Calculated properties

Within HSE06, chloryl fluoride (space group P1, no. 1) is found to have a computed least direct gap of 5.49 eV.
La₂SeS₂ (space group Pnma, no. 62) (start: r²SCAN) was studied in GW (G0W0@r²SCAN), where its computed band gap equals 1.80 eV.
Within GGA-PBE, InF (space group Fm-3m) is found to have a net moment of 0.00 μB per atom.
As measured, VO (Fm-3m) has a volume of 8.57 Å³/atom (diffraction). Within r²SCAN+U, vanadium(II) oxide (space group P3m1, no. 156) is found to have a volume of 10.3 Å³ per atom.
Experiment gives PbRbPS4 (phase not stated) a density of 4.053 g/cm³ (153 K, X-ray density, below the 182-184 K transition). Within r²SCAN, PbRbPS₄ (space group P2₁2₁2₁, no. 19) is found to have a density of 3.87 g/cm³, an energy above competing phases of -29 meV/atom and a cohesive energy of 3.51 eV/atom.
Within HSE06, AlScMg₂Se₅ (space group P3̄m1, no. 164) is found to have a computed band gap of 0.70 eV.
cerium orthoniobate (space group C2/c, no. 15) was studied in r²SCAN (remark: the magnetic order is undecided), where its largest atomic moment equals 0.94 μB, its magnetisation equals 0.14 T and its lead of parallel spins over the best other order equals 0.0 meV per magnetic atom.
Within HSE06, Ag2FeSnS4 (space group I-42m) is found to have a net moment of 0.00 μB per atom.
TcMn2C (space group Pnma) was studied in r²SCAN, where its volume equals 11.2 Å³ per atom.
Within r²SCAN, Cu3Au-type Pt₃Ti is found to have an energy of formation of -0.92 eV per atom.
OsFeO₄ (space group P4̄2₁m, no. 113) was studied in r²SCAN+U, where its largest atomic moment equals 3.91 μB, its magnetisation equals 0.00 T and its lead of parallel spins over the best other order equals -112 meV per magnetic atom.
Experiment gives InBr (Cmcm) a smallest direct gap of 2.33 eV (2 K, polarised reflection). Experiment gives InBr (orthorhombic, Cmcm) a density of 4.96 g/cm³. Within HSEsol, indium monobromide (space group Pm3̄m, no. 221) is found to have a computed least direct gap of 1.24 eV, a density of 5.46 g/cm³ and an energy above competing phases of 49 meV/atom.
When V2FeO4 (spinel, Fd-3m) is measured, the saturation moment per atom is 0.151 μB. orthorhombic V₂FeO₄ was studied in r²SCAN+U, where its net moment equals 0.00 μB per atom.
KMgBr3 (space group Pm) was studied in r²SCAN, where its density equals 2.98 g/cm³.
Li4Pt3O8 (space group R-3m) was studied in r²SCAN, where its net moment equals 0.00 μB per atom.
Within r²SCAN+U+rVV10, FeMnLuO₄ (space group R3m, no. 160) is found to have a net moment of 0.00 μB per atom.
Within r²SCAN+rVV10, Zr₂IBr₃ (space group P6̄m2, no. 187) is found to have a density of 5.76 g/cm³, an energy above competing phases of 28 meV/atom and a cohesive energy of 4.35 eV/atom.
TcKCl₃ (space group C2/c, no. 15) was studied in G0W0@r²SCAN, before the exciton, where its computed band gap by G0W0, before the exciton equals 3.66 eV.
Within r²SCAN, stannite-type copper magnesium tin selenide is found to have an energy of formation of -0.62 eV per atom.
Within r²SCAN, EuB₂O₃F₂ (space group P3̄, no. 147) (remark: the magnetic order is undecided) is found to have a net moment of 0.88 μB per atom.
TaTi₃P₄ (space group R3m, no. 160) was studied in r²SCAN, where its net moment equals 0.00 μB per atom.
FeCoF₆ (space group P2₁, no. 4) was studied in r²SCAN+U, where its volume equals 12.0 Å³ per atom.
In experiments on NbN (phase not stated), the formation enthalpy is -59 kcal/mol (298 K). anti-NiAs-type niobium mononitride was studied in r²SCAN, where its energy of formation equals -1.31 eV per atom.
Within r²SCAN, Fe₂Cs₃S₄ (space group P2/m, no. 10) is found to have a net moment of 0.00 μB per atom.